First-principles data

Compound & Space group & lab value & Functional & Remark & E$_f$ [eV atom⁻¹] \\
\hline
C40 vanadium disilicide & - & formation enthalpy -112 kJ/mol (give or take 0.021, by high-temperature calorimetry) & r2SCAN-L & - & -0.35 \\
cadmium mercury oxide CdHgO$_2$ & P6$_3$/mmc & - & r2SCAN meta-GGA & - & -0.85 \\
cobalt rhodium fluoride CoRhF$_6$ & R$\bar{3}$ & - & HSE06 hybrid DFT & - & -2.00 \\
cesium indium tungsten oxide CsInW$_2$O$_8$ & P$\bar{3}$m1 & - & HSE06 hybrid DFT & - & -2.10 \\
In$_4$SeS$_3$ & Cm & - & SCAN+rVV10 & doubtful: the cell isn't fully relaxed & -0.68 \\
intermetallic BaCaZn$_2$Cd$_2$ & P$\bar{3}$m1 & - & GGA-PBEsol & - & -0.26 \\
Sn7Si3 & R3m & - & BEEF-vdW & - & 0.13 \\
intermetallic VPtGa & F$\bar{4}$3m & - & DFT-LDA & - & -0.43 \\
titanium tin selenide TiSn$_2$Se$_6$ & P$\bar{3}$1m & - & r2SCAN+D3(BJ) & - & -0.66 \\
intermetallic RuRhAl$_2$ & P4/mmm & - & DFT-LDA & - & -0.89 \\
Ge$_2$BiAsTe$_5$ & Cm & - & HSE06 hybrid DFT & - & -0.03 \\
GaAl3As3Sb & Cm & - & WC & - & -0.35 \\
intermetallic Ti$_6$PdAu & Pm$\bar{3}$ & - & MS2 & - & -0.36 \\
AlSiP & P3m1 & - & GGA-PBEsol & - & -0.34 \\
Be2Si2PSb3 & C2 & - & GGA-PBEsol & - & 0.00 \\
intermetallic LaPd$_2$Sn$_2$ & C2/m & - & GAM & doubtful: it relaxed to a cell whose proportions differ from the given one's by over 8% & -0.59 \\
beta-BaHfP$_2$O$_8$ & - & - & r2SCAN+rVV10 & doubtful: it includes the strain energy of another functional's geometry & -3.21 \\
intermetallic LaAgSn & P6$_3$mc & - & GGA-PBEsol & - & -0.68 \\
CaCu4In & F-43m & - & revTPSS & doubtful: it includes the strain energy of another functional's geometry & -0.15 \\
HfRhCuSi2 & I-4m2 & - & MACE-MPA-0 (machine-learned potential) & - & -0.68 \\
Ag3NbSe4 & P-43m & - & LAK & doubtful: it includes the strain energy of another functional's geometry & -0.51 \\
Zr$_4$C$_3$N & P4/mmm & - & GGA-PBEsol & - & -1.21 \\
Cd2Zn2TeS3 & Cm & - & GGA-PBEsol & - & -0.60 \\
Ga$_2$Al$_2$P$_3$Sb & Cm & - & PET-OMat-S (machine-learned potential) & - & -0.38 \\
YRu$_2$GeSi & I4mm & - & PET-OMat-S (machine-learned potential) & - & -0.77 \\
calcium zinc tin silicide CaZn$_2$SnSi & I$\bar{4}$m2 & - & r2SCAN meta-GGA & - & -0.20 \\
titanium selenide Ti$_4$Se$_5$ & I4/m & - & TM & - & -1.13 \\
Zr3TaN & Pm-3m & - & SevenNet-0 (machine-learned potential) & - & -0.64 \\
intermetallic Cu$_3$Al & I4/mmm & Cu3Al (phase not stated): formation enthalpy -16.8 kcal/mol, or -0.182 eV/atom (298 K) & SG4 & - & -0.19 \\
SrS3 & Aea2 & - & SOGGA & - & -1.05 \\
Hf6N2O & P-31m & - & DFT-LDA & - & -1.69 \\
magnesium hafnium indium nitride MgHf$_4$InN$_2$ & P$\bar{6}$m2 & - & PET-MAD-S 1.6 (machine-learned potential) & - & -1.04 \\